Calculated properties

When AlInGa2S6 (aluminum indium gallium sulfide) in R3, #146 (ε_biax = +2.4% in the (0001) plane, all other strains zero) is calculated with PET-OMat-S (machine-learned potential), the ΔE vs. the undeformed cell is 13.27 meV/atom and the average of the two in-plane principal stresses (tension taken as positive) is 4.314 GPa.
When stage-1 rubidium graphite (+2.4% strain applied along the [010] axis) is calculated with PBE (remark: doubtful), the N(E) within ~0.4 eV of E_F is 0.190 states/eV per atom and the ΔE vs. the undeformed cell is 11.71 meV/atom.
We ran PBEsol on PbZrO3 (lead(II) zirconate) in Pnma, #62 (+3% strain applied along the [010] axis) and found that its ΔE vs. the undeformed cell is 6.598 meV/atom and its stress along the uniaxial loading direction (positive for tension) is 5.206 GPa.
When intermetallic TbWFe11 in Imm2, #44 is calculated with PBE, the lattice constant a is 4.685 Å, the lattice parameter b is 8.439 Å and the c is 8.537 Å.
When Ga5BAs6 in P3m1, #156 is calculated with PET-OMat-S (machine-learned potential), the enthalpy of formation is -0.17 eV atom⁻¹.
We ran PBE+U on GdYCo4B4 (gadolinium yttrium cobalt boride) in P4/mmm, #123 and found that its magnetic moment per atom is 0.71 Bohr magnetons per atom.
When Cu4SnSiO8 in F-43m, #216 is calculated with SevenNet-l3i5 (machine-learned potential), the average volume per atom is 10.7 A^3/atom.
When Ge5Si in P-3m1, #164 is calculated with r2SCAN, the Debye characteristic temperature from elastic data is 405.4 K.
When GeSi7 in Pmm2 is calculated with PBEsol, the polycrystalline shear modulus in the Voigt-Reuss-Hill approximation is 60.38 GPa, the aggregate Young's modulus Y (VRH) is 148.3 GPa, the Poisson's ratio (Voigt–Reuss–Hill average) is 0.228, the Vickers hardness (empirical model) is 9.118 GPa and the longitudinal wave velocity of the polycrystalline aggregate is 7.896 km s⁻¹.
We ran HSE06@PBE on GaAl3O6 in Pm (+1.6% biaxial strain in the (001) plane) and found that its calculated energy gap is 4.85 eV. In experiments on GaAl3O6 (alloy, R-3c), the band gap is 7.88 eV (film, XPS energy-loss onset).
We ran PBEsol on Mn3TeO6 (trimanganese tellurate) in R-3, #148 (under biaxial strain of -1.5% in the (11-20) plane) (remark: not the ground state) and found that its average volume per atom is 11.8 A^3/atom. In experiments on unstrained Mn3TeO6 (R-3), the volume is 12.11 Å³/atom (293 K, diffraction).
We ran r2SCAN on La4Al3FeO12 in Im-3m (-1.2% biaxial strain in the (001) plane) and found that its magnetic moment per atom is 0.05 Bohr magnetons per atom.
When LiTaO3 (lithium metatantalate) in Cmcm, #63 (under biaxial strain of -3% in the (100) plane) is calculated with PBEsol, the calculated energy gap is 3.75 eV. Experiment gives unstrained LiTaO3 (R3c) a band gap of 4.53 eV (powder, diffuse reflectance).
When zinc blende beryllium selenide in F-43m, #216 (-2.4% strain applied along the [111] axis) is calculated with rSCAN, the ΔE vs. the undeformed cell is 5.327 meV/atom and the stress along the uniaxial loading direction (positive for tension) is -4.107 GPa.
We ran vdW-DF-cx on CdHgSSe in P3m1 and found that its C44 is 9.57 GPa, its Poisson's ratio (Voigt–Reuss–Hill average) is 0.408, its longitudinal wave velocity of the polycrystalline aggregate is 3.480 km s⁻¹, its isotropic aggregate V_S is 1.373 km s⁻¹ and its Debye characteristic temperature from elastic data is 154.9 K.
We ran PET-OMAD-S+D3(BJ) (machine-learned potential) on InGaSSe in P-6m2 and found that its compression modulus is 38 GPa.
We ran PBE on intermetallic Zr3TiFe8 in R3m, #160 and found that its lattice constant a is 4.924 Å and its c is 24.14 Å.
When Cs3K2Cl5 (cesium potassium chloride) in P4/mmm, #123 is calculated with PET-MAD-S 1.6 (machine-learned potential) (remark: without LO-TO splitting), the highest Γ-point phonon frequency is 180 cm⁻¹.
When simple cubic elemental antimony is calculated with r²SCAN+D4 (remark: doubtful), the N(E) within ~0.4 eV of E_F is 0.452 states/eV per atom.
We ran MACE-MPA-0 (machine-learned potential) on SrHfSi3O9 in P-6c2 and found that its lowest Γ-point phonon frequency excluding acoustic modes (imaginary reported as negative) is 77.50 cm⁻¹.
We ran PET-OMat-S (machine-learned potential) on intermetallic Co6Pd in C2/m, #12 (under biaxial strain of +2.4% in the (001) plane) and found that its average volume per atom is 11.8 A^3/atom.
When Fe2PtNi in Pmmm is calculated with LDA (remark: doubtful: it includes the strain energy of another functional's geometry), the enthalpy of formation is -0.03 eV atom⁻¹.
We ran PBE on an ultrathin sheet of GeSb2Te4 (GST-124) (in-plane strain: +3%, biaxial) (remark: doubtful) and found that its electron affinity χ is 5.28 eV.
We ran PET-OMat-S+D3(BJ) (machine-learned potential) on MgZn3O4 (magnesium zinc oxide) in Pc, #7 and found that its energy relative to the ordered Cc structure is -0.059 meV/atom.